Compound; Space group; Theory; Average volume per atom [Å^3/atom]; experimental value
CoAu2Te5; P2/m; r2SCAN+rVV10; 24.5; -
Ag5Au3Si2; P4/mmm; DFT (r2SCAN); 17.4; -
ScW2N5; P2_1/c; DFT (r2SCAN); 12.9; -
Ca2SnSiTe6; P-1; DFT (r2SCAN); 35.0; -
Sc3ZrN; P2_1/m; DFT (r2SCAN); 19.3; -
TlCu3Ti2Te5; Cmcm; DFT (r2SCAN); 24.5; -
Mg2In; Cmmm; DFT (r2SCAN); 22.4; -
AlTi4Mo16S32; P-43m; DFT (r2SCAN); 18.4; -
CoHf2Se6; C2/m; r2SCAN+rVV10; 21.9; -
NiAs-type CoSb; P6_3/mmc; r2SCAN+rVV10; 16.5; volume 17.03 Å³/atom (diffraction)
Cr2Te3; P-31c; DFT (r2SCAN); 25.7; volume 24.27 Å³/atom (diffraction)
ZrRuP2; C2/m; r2SCAN+rVV10; 16.4; -
tetragonal NaTaO3; -; DFT (r2SCAN); 11.9; NaTaO3 (Pnma): volume 12.54 Å³/atom (diffraction)
Nb3Cr2In; Pm; DFT (r2SCAN); 17.2; -
Ni2VSi; P63/mmc; DFT (r2SCAN); 11.8; -
Sb2SiSe5; P-1; HSE06+D3; 25.4; -
TaRh6Sb; Pmma; DFT (r2SCAN); 14.8; -
WNi3P5; Pmn21; r2SCAN+rVV10; 13.2; -
In2Ge; P2_1/m; DFT (r2SCAN); 25.4; -
Ru2Cu3; I4/mmm; DFT (r2SCAN); 12.5; -
GeIrO3; Pm; DFT (r2SCAN); 10.3; -
BaSr2Tc3O9; P6_3/mmc; hybrid DFT (HSE06); 12.9; -
Rb12GaGe4TaS18; Cm; r2SCAN+rVV10; 30.4; -
HfWO5; P-1; DFT (r2SCAN); 12.2; -